{"formula": "monoclinic ordered Cs₀.₅K₀.₅O", "sg": "C2/c", "xc": "r2SCAN meta-GGA", "average volume per atom [A^3/atom]": 22.8}
{"formula": "tetragonal Ca1 In2 La4 N2 Sr1", "sg": "I4/mmm", "case": "under uniaxial strain of +2.4% in the [110] direction", "xc": "DFT (PBEsol)", "average volume per atom [A^3/atom]": 26.2}
{"formula": "monoclinic Al3 Hg3 O2 S1 Sb3", "sg": "Cm", "xc": "HSE06 hybrid DFT", "average volume per atom [A^3/atom]": 27.2}
{"formula": "trigonal As1 K1 S2", "sg": "P3̄m1", "xc": "DFT (PBEsol)", "average volume per atom [A^3/atom]": 22.6}
{"formula": "zinc-blende CdTe", "sg": "F-43m", "case": "-1% biaxial strain in the (111) plane", "xc": "r2SCAN meta-GGA", "average volume per atom [A^3/atom]": 34.8, "observed": "unstrained CdTe (F-43m): volume 34.01 Å³/atom (diffraction)"}
{"formula": "trigonal As1 Ga1 N3 Sc3", "sg": "P3m1", "xc": "HSE12s", "average volume per atom [A^3/atom]": 16.0}
{"formula": "orthorhombic Mo1 Nb1 Pt4", "sg": "Pmmm", "xc": "PET-MAD-S 1.6 (machine-learned potential)", "average volume per atom [A^3/atom]": 15.5}
{"formula": "monoclinic I4 In1 K2 Na1", "sg": "P2/m", "case": "under uniaxial strain of +1.5% in the [010] direction", "xc": "DFT (PBEsol)", "average volume per atom [A^3/atom]": 40.1}
{"formula": "monoclinic Cd3 Pb1 S6 Sn2", "sg": "Pm", "xc": "r2SCAN meta-GGA", "average volume per atom [A^3/atom]": 23.3}
{"formula": "monoclinic Cu4 Pb1 S6 Sn1", "sg": "Cm", "xc": "r2SCAN meta-GGA", "average volume per atom [A^3/atom]": 20.6}
{"formula": "tetragonal Ag1 Ni2 Ta1", "sg": "P4/mmm", "xc": "r2SCAN meta-GGA", "average volume per atom [A^3/atom]": 14.1}
{"formula": "orthorhombic Au4 Ba2 Cd1 Mg1 Zn2", "sg": "C222", "xc": "optPBE-vdW", "average volume per atom [A^3/atom]": 25.1}
{"formula": "rhombohedral Ag1 Se2 Tl1", "sg": "R3̄m", "case": "+2.4% equibiaxial strain in (112̄0)", "xc": "mBEEF", "average volume per atom [A^3/atom]": 24.0, "observed": "unstrained Ag1 Se2 Tl1 (P-31m): volume 28.01 Å³/atom (diffraction)"}
{"formula": "orthorhombic Ge1 Hf2 O8 Sn1", "sg": "C222", "xc": "DFT (PBEsol)", "average volume per atom [A^3/atom]": 13.1}
{"formula": "tetragonal silver lanthanum molybdate", "sg": "I4̄", "case": "+3% equibiaxial strain in (001)", "xc": "r2SCAN meta-GGA", "average volume per atom [A^3/atom]": 14.4}
{"formula": "ZnGa2SnN4", "sg": "I-42m", "xc": "SCAN+rVV10", "average volume per atom [A^3/atom]": 12.3}
{"formula": "monoclinic Al3 Rh1", "sg": "C2/c", "xc": "PET-OMAD-S (machine-learned potential)", "average volume per atom [A^3/atom]": 14.5}
{"formula": "CsYS2", "sg": "R-3m", "xc": "MACE-MPA-0+D3(BJ) (machine-learned potential)", "average volume per atom [A^3/atom]": 28.4}
{"formula": "rhombohedral Al1 Cr1 H6", "sg": "R3̄", "xc": "PBEsol+U", "average volume per atom [A^3/atom]": 8.0}
{"formula": "monoclinic Cu2 Hg1 S4 Si1", "sg": "Pc", "xc": "DFT (PBEsol)", "average volume per atom [A^3/atom]": 18.8}
{"formula": "monoclinic Lu3 Sb2 Te2 Y1", "sg": "Cm", "xc": "r2SCAN meta-GGA", "average volume per atom [A^3/atom]": 28.3}
{"formula": "monoclinic Au2 Hg1 S3 Si1 Te1", "sg": "Cm", "xc": "MACE-MPA-0 (machine-learned potential)", "average volume per atom [A^3/atom]": 27.1}
{"formula": "tetragonal Cr1 Ru2", "sg": "I4/mmm", "xc": "r2SCAN meta-GGA", "average volume per atom [A^3/atom]": 12.9}
{"formula": "rhombohedral Al1 Li2 Zn3", "sg": "R3̄m", "xc": "r2SCAN+D3(BJ)", "average volume per atom [A^3/atom]": 15.4}
{"formula": "monoclinic Pb3 S4 Sn1", "sg": "C2/m", "xc": "HSE06 hybrid DFT", "average volume per atom [A^3/atom]": 26.1}
{"formula": "Ga5N3As2", "sg": "R3m", "case": "+2% biaxial strain in the (10-10) plane", "xc": "DFT (PBEsol)", "average volume per atom [A^3/atom]": 15.8}
{"formula": "tetragonal F4 Fr2 H2 K1 Sb1", "sg": "I4/mmm", "xc": "PET-MAD-S 1.6 (machine-learned potential)", "average volume per atom [A^3/atom]": 22.1}
{"formula": "trigonal Mo1 S6 Ti1 W1", "sg": "P3m1", "xc": "r2SCAN+rVV10", "average volume per atom [A^3/atom]": 18.4}
{"formula": "Zr2Si2TeSe", "sg": "P4mm", "xc": "r2SCAN meta-GGA", "average volume per atom [A^3/atom]": 20.9}
{"formula": "cubic iron monosilicide", "sg": "Pm3̄m", "case": "+3% equibiaxial strain in (001)", "xc": "r2SCAN meta-GGA", "average volume per atom [A^3/atom]": 10.6}
{"formula": "tetragonal Al3 Rh2", "sg": "I4/mmm", "xc": "DFT (PBEsol)", "average volume per atom [A^3/atom]": 13.7}
{"formula": "rhombohedral ordered PbSe₀.₈Te₀.₂", "sg": "R3m", "xc": "r2SCANh+SOC", "average volume per atom [A^3/atom]": 39.7}